First-principles data

Task: estimate the GGA-PBE result for tetragonal PbZrO₃ (No. 99) ((001) biaxial strain, ε = -0.75%).
Answer: lattice parameter a 4.133 Å, length of lattice vector c 4.364 Å, ρ 7.717 g/cc, mean nearest-neighbour distance 2.143 Å, shortest O–X distance (X in the first shell) 1.974 Å and d_max from O to its first coordination shell 2.098 Å
As measured, unstrained PbZrO3 (Pbam) has a density of 8.3 g/cm³.

Q: What does GGA-PBEsol give for tetragonal SrAl₄ (No. 139)?
A: The lattice parameter a is 4.413 Å, the length of lattice vector c is 11.20 Å, the ρ is 2.979 g/cc and the mean nearest-neighbour distance is 2.780 Å.
Experimentally, it has a = 4.45, c = 11.187 Å (single crystal, single-crystal X-ray diffraction) and a density of 2.948 g/cm³ (X-ray density).

Task: estimate the GGA-PBEsol result for cubic ZnN₂O₆ (No. 205) (uniaxial [111] strain of +3%).
Answer: lattice parameter a 7.519 Å, ρ 2.962 g/cc, mean nearest-neighbour distance 1.349 Å, shortest N–X distance (X in the first shell) 1.254 Å, d_max from N to its first coordination shell 1.256 Å and mean transverse normal strain -0.826 %

Task: estimate the GGA-PBEsol result for Cu2InGaO4 (P-3m1) (at 12 GPa).
Answer: lattice parameter a 3.028 Å, length of lattice vector c 11.48 Å, ρ 6.840 g/cc, mean nearest-neighbour distance 1.865 Å, shortest Ga–X distance (X in the first shell) 1.994 Å and d_max from Ga to its first coordination shell 1.994 Å

Task: estimate the GGA-PBEsol result for rhombohedral TaNb₂C₃ (No. 155) (uniaxial [0001] strain of +3%).
Answer: lattice parameter a 5.211 Å, length of lattice vector c 8.836 Å, ρ 9.657 g/cc, mean nearest-neighbour distance 2.274 Å, shortest Nb–X distance (X in the first shell) 2.273 Å and d_max from Nb to its first coordination shell 2.284 Å

Task: estimate the r²SCAN result for MoAlB MAB phase (Cmcm).
Answer: lattice parameter a 3.206 Å, b-axis lattice constant 13.97 Å, length of lattice vector c 3.100 Å, ρ 6.401 g/cc, mean nearest-neighbour distance 2.157 Å and shortest Al–X distance (X in the first shell) 2.305 Å
Experiment gives MoAlB (Cmcm) a = 3.199, b = 13.922, c = 3.094 Å (single crystal, 293 K, single-crystal diffraction, on the paper's own axes) and a density of 6.373 g/cm³.

Q: What does GGA-PBE give for hexagonal FeCoSn₂ (No. 191)?
A: The lattice parameter a is 5.286 Å, the length of lattice vector c is 8.712 Å, the ρ is 8.322 g/cc, the mean nearest-neighbour distance is 2.619 Å, the shortest Fe–X distance (X in the first shell) is 2.643 Å and the d_max from Fe to its first coordination shell is 2.717 Å.

Q: What does GGA-PBEsol give for monoclinic ordered SnGe₁.₅Si₀.₅N₄ (No. 8) ((001) biaxial strain, ε = +0.5%)?
A: The lattice parameter a is 10.35 Å, the b-axis lattice constant is 5.972 Å, the length of lattice vector c is 6.002 Å, the ρ is 6.513 g/cc, the mean nearest-neighbour distance is 1.952 Å and the shortest N–X distance (X in the first shell) is 1.897 Å.